Calculated properties

AgCu8 [I4/mmm] was studied in r2SCAN, where its formation enthalpy equals 0.04 eV atom⁻¹. F9OPSe [Pnma] was studied in HSE06+D3, where its formation enthalpy equals -1.95 eV atom⁻¹. Sr2Hf3O8 [C2/m] was studied in G0W0 with the Bethe-Salpeter equation (from r2SCAN), where its lowest direct exciton energy (G0W0+BSE) equals 6.03 eV and its calculated exciton binding energy included in the optical gap equals 0.93 eV. Within r2SCAN, AsS2Sc3 [Immm] is found to have a total magnetic moment per atom of 0.00 μB/atom. AgCdAlTe3 [C2221] was studied in HSE06, where its calculated band gap equals 1.87 eV. Within r2SCAN, Ga4Ti5 [P6_3/mcm] is found to have a ρ_calc of 5.98 g/cm^3, an energy relative to competing phases of 18 meV/atom, a cohesive energy E_c of 4.36 eV atom⁻¹ and a DOS at E_F of 0.84 per eV per atom. La2MgTiO6 [P21/c] (no spin) was studied in r2SCAN, where its bulk modulus B equals 158 GPa. B2RuV2 [Cmmm] was studied in r2SCAN, where its cell volume per atom equals 9.9 A^3/atom. HgP [R-3m] was studied in r2SCAN, where its ρ_calc equals 7.95 g/cm^3 and its cohesive energy E_c equals 1.91 eV atom⁻¹. Within HSE06, BrSSb [Pnma] is found to have a calculated band gap of 2.39 eV. In experiments on it, the band gap is 2.2 eV. Within r2SCAN, scheelite-type O4VY is found to have a formation enthalpy of -3.27 eV atom⁻¹. Within HSE06 fit to orders, O7V3Zn [Pnma] (transition: Curie) is found to have a Curie–Weiss temperature Θ_CW from a spin-model fit to HSE06 energies of magnetic orders of 11 K. Within r2SCAN, the (001) facet of Fe5Si3Zr [P2_1/m] is found to have a surface energy γ of 1.96 J/m^2. BiFeO4 [I4_1md] (transition: Néel) was studied in r2SCAN+U fit to orders, Monte Carlo, where its antiferromagnetic ordering temperature T_N by total-energy mapping equals 180 K. Within r2SCAN, rhombohedral LaN3W is found to have a formation enthalpy of -1.22 eV atom⁻¹. high-temperature clinoenstatite (MgSiO3) [C2/c] was studied in diffusion Monte Carlo on cohesion (with LDA's fixed nodes, against r2SCAN), where its ΔE_coh (DMC − DFT) equals -0.01 eV atom⁻¹. Sr2Sb2O7 [Imma] was studied in r2SCAN, where its formation enthalpy equals -2.33 eV atom⁻¹. MgZnSn [F-43m] was studied in r2SCAN, where its shear modulus μ equals 30 GPa and its Young's modulus E equals 78 GPa. The (11-20) surface of Mg2RhCu3 [R-3m] was studied in r2SCAN, where its surface energy γ equals 1.56 J/m^2. Within r2SCAN+rVV10, In2O5Pb [Cmcm] is found to have a total magnetic moment per atom of 0.00 μB/atom. Within r2SCAN, olivine-type Ca2S4Si is found to have a ρ_calc of 2.27 g/cm^3, an energy relative to competing phases of -40 meV/atom and a cohesive energy E_c of 4.72 eV atom⁻¹. Co3Fe13 [P4/mmm] was studied in r2SCAN, where its ρ_calc equals 8.15 g/cm^3, its energy relative to competing phases equals 7 meV/atom, its cohesive energy E_c equals 4.77 eV atom⁻¹ and its DOS at E_F equals 0.45 per eV per atom. Br8Ca3K2 [C2/m] was studied in r2SCAN+rVV10, where its ρ_calc equals 3.00 g/cm^3, its energy relative to competing phases equals 25 meV/atom and its cohesive energy E_c equals 3.76 eV atom⁻¹. S3Zr2 [P2_1/m] (spin-unpolarized) was studied in r2SCAN, where its ρ_calc equals 4.49 g/cm^3, its cohesive energy E_c equals 5.92 eV atom⁻¹ and its DOS at E_F equals 0.309 per eV per atom. Measurements on S3Zr2 (phase not stated) find a density of 4.29 g/cm³. Within r2SCAN, Mn6Sn6Y [P6/mmm] is found to have a formation enthalpy of -0.19 eV atom⁻¹. Within r2SCAN+U, MoO2Sc [C2/c] is found to have a total magnetic moment per atom of 0.00 μB/atom. CuZn2AlSe4 [I-42m] was studied in the RPA on the bulk modulus (on r2SCAN's orbitals), where its bulk modulus in the random-phase approximation equals 68.8 GPa. Ca2SiB2O7 [P-421m] was studied in r2SCAN, where its cell volume per atom equals 10.1 A^3/atom. When Ca2SiB2O7 (P-421m) is measured, the volume is 10.19 Å³/atom (diffraction). CdMnTe3Zn [Imm2] was studied in r2SCAN, where its formation enthalpy equals -0.57 eV atom⁻¹. Gd2O7Ti2 [Fd-3m] was studied in HSE06, where its average altermagnetic splitting ⟨ΔE⟩ from HSE06 equals 0.0227 eV. Within r2SCAN+rVV10, O6PbRb2Se2 [R-3m] is found to have a bulk modulus B of 42 GPa. Within r2SCAN, GeLi2O4Zn [Pc] is found to have a bulk modulus B of 91 GPa.